DFT results

compound & symmetry & case & method & remark & result & lab value \\
\hline
CaV2O6 & C2/m & on the r2SCAN structure & B3LYP & it relaxed far from the starting structure & calculated energy band gap 4.8 eV & - \\
spinel-type potassium tetracyanocadmate & - & - & optB86b-vdW & - & average volume per atom 24 Å³ per atom & volume 24.06 Å³/atom (diffraction) \\
BaMgF4 & Cmc21 & - & r²SCAN+D3 & - & total (electronic + ionic) dielectric constant 10 & BaMgF4 (Cmc21): static permittivity 10 (film) \\
half-Heusler CoSbZr & F$\bar{4}$3m & - & revPBE & - & lattice parameter a 6.128 angstrom & a = 6.068 Å (half-Heusler) \\
trinickel silicide & Pm$\bar{3}$m & - & r²SCAN+D3 & - & total magnetic moment per atom 0.0 Bohr magnetons per atom & - \\
Th$_{3}$Si$_{2}$ (thorium silicide) & P4/mbm & - & PBE0 & - & lattice parameter a 7.874 angstrom; lattice parameter c 4.131 angstrom & a = 7.835, c = 4.154 Å (tetragonal) \\
spinel-type mercuric potassium cyanide & - & - & optB86b-vdW & - & elastic tensor component C$_{33}$ 21.9 GPa; elastic tensor component C$_{44}$ 1.6 GPa; elastic tensor component C$_{66}$ 1.6 GPa & - \\
CeCoIn$_{5}$ intermetallic & P4/mmm & - & vdW-DF3-opt2 & - & lattice parameter a 4.591 angstrom; lattice parameter c 7.504 angstrom & a = 4.601, c = 7.54 Å (tetragonal) \\
rock-salt CaTe & Fm-3m & - & DFT-PBEsol & - & average volume per atom 31 Å³ per atom & volume 31.93 Å³/atom (diffraction) \\
beryllium hexaaluminate & P2$_{1}$/c & - & r²SCAN+rVV10 & - & lattice parameter a 8.908 angstrom; lattice constant b 13.795 angstrom; lattice parameter c 9.536 angstrom; angle between the a and c axes 90.03 degrees & - \\
Cs2MgSn3Se8 & P212121 & - & PBE0 & - & calculated minimum direct band gap 3.16 eV & band gap 1.92 eV (orthorhombic) \\
diamond cubic silicon & Fd$\bar{3}$m & - & vdW-DF2 & - & G (polycrystalline average) 63.8 GPa; isotropic Young's modulus 150 GPa; effective isotropic Poisson ratio 0.179; elastic tensor component C$_{11}$ 144 GPa; elastic tensor component C$_{12}$ 45.0 GPa; elastic tensor component C$_{13}$ 45.0 GPa & shear modulus 65 GPa, Young's modulus 170 GPa (single crystal, bulk value), Poisson's ratio 0.279, C11 165.7 GPa (cubic, single crystal), C12 63.93 GPa (298 K), C13 63.9 GPa (single crystal, literature standard; sample axes, axes 1 and 2 not cube axes) \\
AlB2-type erbium disilicide & - & - & BLYP & - & lattice parameter a 4.161 angstrom; lattice parameter c 3.975 angstrom & a = 3.799, c = 4.089 Å (AlB2 type) \\
ytterbium titanate & Fd$\bar{3}$m & - & r²SCAN, corrected for spin-orbit coupling & - & calculated energy band gap 0.6 eV & - \\
cubic barium tin oxide & Pm$\bar{3}$m & - & RPBE & - & ion-clamped dielectric constant 5.52 & electronic permittivity 3.39 (cubic perovskite, single crystal) \\
tetragonal pentatantalum trisilicide & - & - & DFT-PBE & - & lattice parameter a 6.557 angstrom; lattice parameter c 11.928 angstrom & a = 6.516, c = 11.873 Å (experimental value quoted from Jiang and Junru 1988) \\
Cd2SiO4 & Fddd & - & AM05 & - & average volume per atom 13 Å³ per atom & - \\
pyrochlore O$_{7}$Sn$_{2}$Ta$_{2}$ & - & on the r2SCAN structure & B3LYP & - & calculated energy band gap 2.8 eV & - \\
ytterbium hexaboride & Pm$\bar{3}$m & - & vdW-DF2 & - & lattice parameter a 4.149 angstrom & a = 4.144 Å (CaB6 type) \\
GeNa$_{2}$S$_{4}$Sr & R3c & - & PBE0 & - & E$_{f}$ -1.3 eV per atom & - \\
δ-MoN & P63mc & - & SCAN & - & average volume per atom 10 Å³ per atom & volume 10.01 Å³/atom (diffraction) \\
CoP2 & P21/c & on the r2SCAN structure & B3LYP & - & calculated minimum direct band gap 1.21 eV & band gap 0.34 eV (powder, temperature dependence of resistivity) \\
rubidium iron molybdate & P$\bar{3}$m1 & - & vdW-DF2 & - & lattice parameter a 5.817 angstrom; lattice parameter c 7.586 angstrom & a = 5.69, c = 7.48 Å \\
cadmium indium sulfide & Fd$\bar{3}$m & on the r2SCAN structure & r²SCANh & - & calculated energy band gap 2.3 eV & band gap 2.2 eV (single crystal, 0 K, electrical measurements) \\
P-phase sodium niobium oxide & Pbcm & - & AM05 & - & average volume per atom 12 Å³ per atom & volume 11.88 Å³/atom (diffraction) \\
α′-gallium sesquisulfide & Cc & - & revPBE & - & E$_{f}$ -0.6 eV per atom & formation enthalpy -516.3 kJ/mol (298 K) \\
InBr3 & C2/m & - & rVV10 & - & calculated energy band gap 1.9 eV & - \\
spinel sodium molybdate & - & - & B3LYP & - & average volume per atom 14 Å³ per atom & volume 13.50 Å³/atom (298 K, diffraction) \\
bismuth oxyselenide & I4/mmm & - & MS2 & - & average volume per atom 18 Å³ per atom & volume 18.49 Å³/atom (diffraction) \\
full-Heusler HfNi$_{2}$Sn & Fm$\bar{3}$m & - & OFR2 & - & average volume per atom 15 Å³ per atom & volume 15.19 Å³/atom (diffraction) \\
B20 manganese monosilicide & P2$_{1}$3 & on the r2SCAN structure & DFT-HSE06 & - & calculated energy band gap 0.0 eV & band gap 0 eV (a metal, no gap) \\
α-cadmium phosphide & P4$_{2}$/nmc & - & DFT-r2SCAN & - & lattice parameter a 8.788 angstrom; lattice parameter c 12.341 angstrom & a = 8.74, c = 12.28 Å (D5_9) \\